{"compound": "cubic Fe2GaMn (110)", "space_group": "Fm-3m, no. 225", "system": "film thickness 7.9 Å", "method": "hybrid DFT (HSE06)", "remark": "not the ground state", "magnetic moment [μB per atom]": 2.21}
{"compound": "orthorhombic CoHf2N2", "space_group": "Fmmm, no. 69", "method": "DFT (r2SCAN)", "magnetic moment [μB per atom]": 0.16}
{"compound": "orthorhombic AsFe2NSr (100)", "space_group": "Cmcm, no. 63", "system": "film thickness 7.7 Å", "method": "HSE12s", "magnetic moment [μB per atom]": 1.36}
{"compound": "tetragonal CoNi2Pt", "space_group": "I-4m2, no. 119", "method": "rev-vdW-DF2", "magnetic moment [μB per atom]": 0.83}
{"compound": "trigonal BaIrO6Sc", "space_group": "P312, no. 149", "method": "hybrid DFT (HSE06)", "magnetic moment [μB per atom]": 0.22}
{"compound": "LaCoGeN", "space_group": "P4/nmm", "system": "(100) surface, 5.7 Å film", "method": "hybrid DFT (HSE06)", "magnetic moment [μB per atom]": 0.36}
{"compound": "Fe5Co6Al", "space_group": "Immm", "system": "(001) surface, 11.9 Å film", "method": "DFT (r2SCAN)", "magnetic moment [μB per atom]": 2.04}
{"compound": "tetragonal P2PrRu2 (100)", "space_group": "I4/mmm, no. 139", "system": "film thickness 6.0 Å", "method": "DFT-PBEsol", "magnetic moment [μB per atom]": 0.44}
{"compound": "La2CrGa6", "space_group": "Fm-3m", "method": "DFT-PBEsol", "remark": "not the ground state", "magnetic moment [μB per atom]": 0.18}
{"compound": "PtFeO2", "system": "(11-20) film, about 8 Å thick (on the ordered crystal's own axes), with Ni for the outermost Fe", "method": "DFT-PBEsol", "magnetic moment [μB per atom]": 0.22}
{"compound": "PrTeCl", "space_group": "P4/nmm", "method": "PBEsol+SOC", "magnetic moment [μB per atom]": 0.66}
{"compound": "Co5InRhNi", "space_group": "Pm", "method": "DFT-PBEsol", "magnetic moment [μB per atom]": 1.12}
{"compound": "rhombohedral B6C3LaPu2", "space_group": "R-3m, no. 166", "method": "PBEsol+SOC", "remark": "not the ground state", "magnetic moment [μB per atom]": 0.66}
{"compound": "trigonal FeKMo2O8 (10-10)", "space_group": "P-3m1, no. 164", "system": "film thickness 9.8 Å", "method": "PBEsol+SOC", "magnetic moment [μB per atom]": 0.42}
{"compound": "YbFe4Ge2", "space_group": "P42/mnm", "method": "hybrid DFT (HSE06)", "magnetic moment [μB per atom]": 1.54}
{"compound": "double perovskite IrLa2O6Zn (010)", "system": "film thickness 11.5 Å", "method": "hybrid DFT (HSE06)", "remark": "doubtful: two programs disagree under PBEsol", "magnetic moment [μB per atom]": 0.10}
{"compound": "tetragonal Co2Ni (101)", "space_group": "I4_1/amd, no. 141", "system": "film thickness 10.3 Å", "method": "r2SCAN+rVV10", "magnetic moment [μB per atom]": 1.49}
{"compound": "hexagonal CuFe3Sc2 (10-10)", "space_group": "P6_3/mmc, no. 194", "system": "film thickness 8.3 Å", "method": "DFT-PBEsol", "magnetic moment [μB per atom]": 0.81}
{"compound": "CoPt3", "space_group": "I4/mmm", "method": "DFT (r2SCAN)", "magnetic moment [μB per atom]": 0.77, "experiment": "Co0.25Pt0.75 (Pm-3m): saturation moment per atom 0.61 μB"}
{"compound": "Ir2CoPt", "space_group": "R3m", "system": "(11-20) surface, 8.1 Å film", "method": "hybrid DFT (HSE06)", "magnetic moment [μB per atom]": 0.84}
{"compound": "rhombohedral CaO4Pu (11-20)", "space_group": "R-3m, no. 166", "system": "film thickness 3.8 Å", "method": "PBEsol+U", "magnetic moment [μB per atom]": 0.33}
{"compound": "tetragonal Co2Fe2Ni (100)", "space_group": "I4mm, no. 107", "system": "film thickness 7.4 Å", "method": "hybrid DFT (HSE06)", "remark": "doubtful: the run may have ended in a false, metastable or unconverged electronic or spin state", "magnetic moment [μB per atom]": 2.16}
{"compound": "monoclinic AgCr4Se3Te5Zn", "space_group": "Cm, no. 8", "method": "hybrid DFT (HSE06)", "magnetic moment [μB per atom]": 0.83}
{"compound": "Y5MoWS12", "space_group": "C2", "method": "DFT (r2SCAN)", "remark": "doubtful: a missing or small moment may come from starting with too little spin, or none", "magnetic moment [μB per atom]": 0.05}